Calculated properties

Within MACE-MPA-0 (machine-learned potential), Y6NiSi2 (space group P-62m) is found to have a shear modulus (Hill average) of 22.59 GPa, a Young's modulus (Hill average) of 60.28 GPa, an elastic constant C11 of 95.86 GPa, an elastic constant C12 of 47.68 GPa, an elastic constant C13 of 50.22 GPa and an elastic constant C33 of 66.31 GPa. BaGa2Ge2 (space group Cmcm) was studied in PET-MAD-S 1.6 (machine-learned potential), where its shear modulus (Hill average) equals 31.02 GPa, its Young's modulus (Hill average) equals 77.59 GPa, its Poisson's ratio (Hill average) equals 0.251, its longitudinal speed of sound in a polycrystal equals 4.006 km/s, its transverse speed of sound in a polycrystal equals 2.311 km/s and its elastic Debye temperature equals 264.3 K. Within SevenNet-0 (machine-learned potential), Cs2K2ZnSb2 (space group R-3m) is found to have a shear modulus (Hill average) of 4.57 GPa, a Young's modulus (Hill average) of 11.24 GPa, an elastic constant C11 of 12.31 GPa, an elastic constant C12 of 4.44 GPa, an elastic constant C13 of 3.07 GPa and an elastic constant C33 of 16.51 GPa. Mg2HgSe2Te (space group Cmc21) was studied in SevenNet-0 (machine-learned potential), where its shear modulus (Hill average) equals 14.13 GPa, its Young's modulus (Hill average) equals 37.98 GPa, its Poisson's ratio (Hill average) equals 0.344, its longitudinal speed of sound in a polycrystal equals 3.482 km/s, its transverse speed of sound in a polycrystal equals 1.700 km/s and its elastic Debye temperature equals 182.4 K. Within PET-OMat-S (machine-learned potential), Rb2Li2STe (space group P4mm) is found to have a shear modulus (Hill average) of 12.51 GPa, a Young's modulus (Hill average) of 31.19 GPa, an elastic constant C11 of 38.69 GPa, an elastic constant C12 of 11.99 GPa, an elastic constant C13 of 13.32 GPa and an elastic constant C33 of 30.76 GPa. Within PET-OMat-S (machine-learned potential), Cs2ZnSnSe4 (space group I-42m) is found to have a shear modulus (Hill average) of 9.38 GPa, a Young's modulus (Hill average) of 23.72 GPa, an elastic constant C11 of 29.22 GPa, an elastic constant C12 of 8.33 GPa, an elastic constant C13 of 3.74 GPa and an elastic constant C33 of 67.75 GPa. Mn4FeCo3Al4 (space group I4mm) was studied in MACE-MPA-0 (machine-learned potential), where its shear modulus (Hill average) equals 93.75 GPa, its Young's modulus (Hill average) equals 235.7 GPa, its highest zone-centre vibration of the computed cell equals 328.7 cm⁻¹, its energy of mixing from MnFeAl and MnCoAl in the P4/nmm structure equals -11.49 meV/atom, its Poisson's ratio (Hill average) equals 0.257 and its longitudinal speed of sound in a polycrystal equals 6.565 km/s. Fe5Pt4Pd (space group P2/m) was studied in EAM (force field), where its shear modulus (Hill average) equals 58.36 GPa, its Young's modulus (Hill average) equals 160.0 GPa, its Poisson's ratio (Hill average) equals 0.371, its longitudinal speed of sound in a polycrystal equals 4.351 km/s, its transverse speed of sound in a polycrystal equals 1.972 km/s and its elastic Debye temperature equals 282.2 K. BaGa4O7 (space group Pmn21) was studied in DFT (PBEsol), where its shear modulus (Hill average) equals 23.81 GPa, its Young's modulus (Hill average) equals 57.76 GPa and its Poisson's ratio (Hill average) equals 0.213. ScGa2F9 (space group P-3m1) was studied in DFT (PBEsol), where its shear modulus (Hill average) equals 51.31 GPa, its Young's modulus (Hill average) equals 133.4 GPa, its highest zone-centre vibration of the computed cell equals 673.4 cm⁻¹, its transverse speed of sound in a polycrystal equals 3.874 km/s and its elastic Debye temperature equals 529.7 K. CrPd5Au6 (space group Immm) was studied in PET-OMat-S (machine-learned potential) (remark: not the ground state), where its shear modulus (Hill average) equals 33.52 GPa, its Young's modulus (Hill average) equals 91.99 GPa, its Poisson's ratio (Hill average) equals 0.372, its longitudinal speed of sound in a polycrystal equals 3.336 km/s, its transverse speed of sound in a polycrystal equals 1.505 km/s and its elastic Debye temperature equals 198.4 K. ScCuAg4 (space group R3m) was studied in PET-MAD-S 1.6 (machine-learned potential), where its shear modulus (Hill average) equals 33.18 GPa, its Young's modulus (Hill average) equals 88.77 GPa, its highest zone-centre vibration of the computed cell equals 284.3 cm⁻¹, its Poisson's ratio (Hill average) equals 0.338, its longitudinal speed of sound in a polycrystal equals 3.974 km/s and its transverse speed of sound in a polycrystal equals 1.966 km/s. Within DFT (PBEsol), RbAgCdSe2 (space group I-4m2) is found to have a shear modulus (Hill average) of 12.74 GPa, a Young's modulus (Hill average) of 33.23 GPa, a Poisson's ratio (Hill average) of 0.304, a longitudinal speed of sound in a polycrystal of 2.788 km/s, a transverse speed of sound in a polycrystal of 1.479 km/s and an elastic Debye temperature of 165.2 K. Within r2SCAN meta-GGA, Ag3AlGa2S6 (space group P31m) is found to have a shear modulus (Hill average) of 26.23 GPa, a Young's modulus (Hill average) of 70.92 GPa, an energy of mixing from AgAlS2 and AgGaS2 in the P3m1 structure of 1.700 meV/atom, a Poisson's ratio (Hill average) of 0.352, a longitudinal speed of sound in a polycrystal of 4.765 km/s and a transverse speed of sound in a polycrystal of 2.277 km/s. Within PET-OMAD-S (machine-learned potential), LaRuSn (space group C2/m) is found to have a shear modulus (Hill average) of 41.06 GPa, a Young's modulus (Hill average) of 104.5 GPa, a Poisson's ratio (Hill average) of 0.273, a longitudinal speed of sound in a polycrystal of 3.924 km/s, a transverse speed of sound in a polycrystal of 2.194 km/s and an elastic Debye temperature of 254.7 K. Within Stillinger-Weber (force field), Cd3HgS2Se2 (space group R3m) is found to have a shear modulus (Hill average) of 31.75 GPa, a Young's modulus (Hill average) of 80.73 GPa, an elastic constant C11 of 104.3 GPa, an elastic constant C12 of 37.77 GPa, an elastic constant C13 of 34.39 GPa and an elastic constant C33 of 107.5 GPa. Within PET-OMAD-S (machine-learned potential), Mg4Zr4Cu3AgIn4 (space group P-43m) is found to have a shear modulus (Hill average) of 27.34 GPa, a Young's modulus (Hill average) of 74.20 GPa, an elastic constant C11 of 102.4 GPa, an elastic constant C12 of 78.49 GPa, an elastic constant C44 of 47.08 GPa and a highest zone-centre vibration of the computed cell of 256.7 cm⁻¹. Within PET-OMAD-S (machine-learned potential), Mg4Te3S (space group Cm) is found to have a shear modulus (Hill average) of 11.88 GPa, a Young's modulus (Hill average) of 32.27 GPa, a highest zone-centre vibration of the computed cell of 302.2 cm⁻¹, an energy of mixing from MgTe and MgS in the P63mc structure of 33.29 meV/atom, a Poisson's ratio (Hill average) of 0.358 and a longitudinal speed of sound in a polycrystal of 3.912 km/s. Within DFT (PBEsol), LiScPdGe (space group F-43m) is found to have a shear modulus (Hill average) of 55.13 GPa, a Young's modulus (Hill average) of 141.7 GPa, an elastic constant C11 of 146.1 GPa and an elastic constant C12 of 92.26 GPa. Within MACE-MPA-0 (machine-learned potential), NaBaSrO6I (space group F-43m) is found to have a shear modulus (Hill average) of 45.10 GPa, a Young's modulus (Hill average) of 113.4 GPa, a highest zone-centre vibration of the computed cell of 683.4 cm⁻¹, a Poisson's ratio (Hill average) of 0.257, a longitudinal speed of sound in a polycrystal of 5.065 km/s and a transverse speed of sound in a polycrystal of 2.897 km/s. Within SevenNet-l3i5 (machine-learned potential), Ti2V2C3N (space group R-3m) is found to have a shear modulus (Hill average) of 159.0 GPa, a Young's modulus (Hill average) of 403.2 GPa, an elastic constant C11 of 481.1 GPa, an elastic constant C12 of 170.6 GPa, an elastic constant C13 of 208.7 GPa and an elastic constant C33 of 472.0 GPa. Measurements on Ti2V2C3N (alloy, Fm-3m) find a Young's modulus of 450 GPa (sound velocity). La2CuNiRu2Ge4 (space group C222) was studied in SevenNet-0 (machine-learned potential), where its shear modulus (Hill average) equals 25.75 GPa, its Young's modulus (Hill average) equals 71.47 GPa, its highest zone-centre vibration of the computed cell equals 221.5 cm⁻¹, its energy of mixing from LaNiRuGe2 and LaCuRuGe2 in the I-4m2 structure equals -4.403 meV/atom, its Poisson's ratio (Hill average) equals 0.388 and its longitudinal speed of sound in a polycrystal equals 4.202 km/s. Fe4Al3 (space group I4/mmm) was studied in MACE-MPA-0 (machine-learned potential), where its shear modulus (Hill average) equals 64.92 GPa, its Young's modulus (Hill average) equals 166.2 GPa, its elastic constant C11 equals 164.1 GPa, its elastic constant C12 equals 111.3 GPa, its elastic constant C13 equals 102.1 GPa and its elastic constant C33 equals 175.9 GPa. Within rVV10, Ca4H2F2BrCl3 (space group Fmm2) is found to have a shear modulus (Hill average) of 23.24 GPa, a Young's modulus (Hill average) of 59.16 GPa, a highest zone-centre vibration of the computed cell of 1004 cm⁻¹, an energy of mixing from Ca2HFBr2 and Ca2HFCl2 in the P-4m2 structure of 7.553 meV/atom and a Poisson's ratio (Hill average) of 0.273. Within MACE-MPA-0 (machine-learned potential), Zn3HgSe2Te2 (space group Amm2) is found to have a shear modulus (Hill average) of 18.64 GPa, a Young's modulus (Hill average) of 49.18 GPa, a Poisson's ratio (Hill average) of 0.319, a longitudinal speed of sound in a polycrystal of 3.448 km/s, a transverse speed of sound in a polycrystal of 1.776 km/s and an elastic Debye temperature of 193.9 K. Hg4ZnSe2Te3 (space group R3m) was studied in PET-MAD-S 1.6 (machine-learned potential), where its shear modulus (Hill average) equals 13.84 GPa, its Young's modulus (Hill average) equals 37.47 GPa, its elastic constant C11 equals 61.97 GPa, its elastic constant C12 equals 31.97 GPa, its elastic constant C13 equals 30.01 GPa and its elastic constant C33 equals 77.61 GPa. Within DFT-LDA, chalcopyrite-type ZnSiP2 is found to have a shear modulus (Hill average) of 59.26 GPa, a Young's modulus (Hill average) of 147.9 GPa, an elastic constant C11 of 153.3 GPa, an elastic constant C12 of 67.82 GPa, an elastic constant C13 of 71.69 GPa and an elastic constant C33 of 151.1 GPa. Within EAM (force field), Mg2CuAl (space group P4mm) is found to have a shear modulus (Hill average) of 19.97 GPa, a Young's modulus (Hill average) of 53.95 GPa, an elastic constant C11 of 98.09 GPa, an elastic constant C12 of 30.23 GPa, an elastic constant C13 of 51.62 GPa and an elastic constant C33 of 78.47 GPa. TaPd9Sb2 (space group P4/mmm) was studied in PET-OMat-S (machine-learned potential), where its shear modulus (Hill average) equals 40.69 GPa, its Young's modulus (Hill average) equals 111.9 GPa, its elastic constant C11 equals 208.4 GPa, its elastic constant C12 equals 137.1 GPa, its elastic constant C13 equals 120.2 GPa and its elastic constant C33 equals 181.6 GPa. Co5PdCu2O2 (space group I4/mmm) was studied in SevenNet-0 (machine-learned potential) (remark: doubtful: it relaxed to a cell whose proportions differ from the given one's by over 8%), where its shear modulus (Hill average) equals 151.1 GPa, its Young's modulus (Hill average) equals 416.0 GPa, its highest zone-centre vibration of the computed cell equals 1072 cm⁻¹, its energy of mixing from Pd3CuO and Co3CuO in the Pm-3m structure equals -129.1 meV/atom, its Poisson's ratio (Hill average) equals 0.376 and its longitudinal speed of sound in a polycrystal equals 9.019 km/s. Within SevenNet-l3i5 (machine-learned potential), IrPTe (space group P21/c) is found to have a shear modulus (Hill average) of 46.47 GPa, a Young's modulus (Hill average) of 125.2 GPa, a Poisson's ratio (Hill average) of 0.347, a longitudinal speed of sound in a polycrystal of 4.482 km/s, a transverse speed of sound in a polycrystal of 2.169 km/s and an elastic Debye temperature of 268.9 K. SrCa4Au2 (space group P21/m) was studied in MACE-MPA-0 (machine-learned potential), where its shear modulus (Hill average) equals 9.40 GPa, its Young's modulus (Hill average) equals 25.08 GPa, its Poisson's ratio (Hill average) equals 0.334, its longitudinal speed of sound in a polycrystal equals 2.857 km/s, its transverse speed of sound in a polycrystal equals 1.425 km/s and its elastic Debye temperature equals 148.6 K.